Computed values

| formula | symmetry | theory | remark | E_f [eV/atom] | lab value |
|---|---|---|---|---|---|
| Ba2Ag5AsSe5S | Cm | BEEF-vdW | - | -0.66 | - |
| TiPtO4 | I41md | r²SCAN | - | -1.96 | - |
| Ag3BiS2Te2 | C2 | r2SCAN+SOC | doubtful: it includes the strain energy of another functional's geometry | -0.05 | - |
| KLiZnS2 | I-4m2 | r²SCAN | - | -1.33 | - |
| Sc3InO | Pm-3m | RPA@r2SCAN | - | -1.53 | - |
| KRb3Br4F4 | Amm2 | SevenNet-l3i5 (machine-learned potential) | - | -1.88 | - |
| TaSn3S5Te3 | Pm | r2SCAN+rVV10 | - | -0.52 | - |
| Ti4VC4 | I4/m | GGA-PBEsol | - | -0.82 | - |
| Ba3Zn2P4 | C2/m | PET-MAD-S 1.6 (machine-learned potential) | - | -1.05 | - |
| CsHgZn3As3 | Pmm2 | r2SCAN+rVV10 | - | -0.27 | - |
| LiAgIn2Se4 | I-4 | GGA-PBEsol | - | -0.61 | - |
| InAl3P2As2 | Amm2 | r2SCAN+SOC | - | -0.59 | - |
| CoSnSi | F-43m | N12 | - | -0.28 | - |
| K2ZrRuO6 | Amm2 | revTPSS | doubtful: it includes the strain energy of another functional's geometry | -1.79 | - |
| Fe2Sb2O7 | C2/m | GGA-PBEsol | not the ground state | -1.09 | - |
| LiLaAg2P2 | P-3m1 | vdW-DF2 | doubtful: it includes the strain energy of another functional's geometry | -0.64 | - |
| Ga7P5As2 | R3m | r²SCAN | - | -0.50 | - |
| BeZn4SSe4 | R3m | r2SCAN+rVV10 | - | -0.86 | - |
| LaRh2AsP | I4mm | SCAN | - | -1.11 | - |
| NiB | Pnma | WC | doubtful: it includes the strain energy of another functional's geometry | -0.27 | NiB (Cmcm): formation enthalpy = -46 kJ/mol, or -0.2384 eV/atom (quoted from thermochemical reference data) |
| CdThBr6 | C2/m | rVV10 | - | -1.65 | - |
| Ag2HgSbTe4 | I-42m | r2SCAN+SOC | - | -0.06 | - |
| Mo3In | P4/mmm | HSE | - | 0.27 | - |
| CdAu2F8 | C2/m | optB88-vdW | - | -1.46 | - |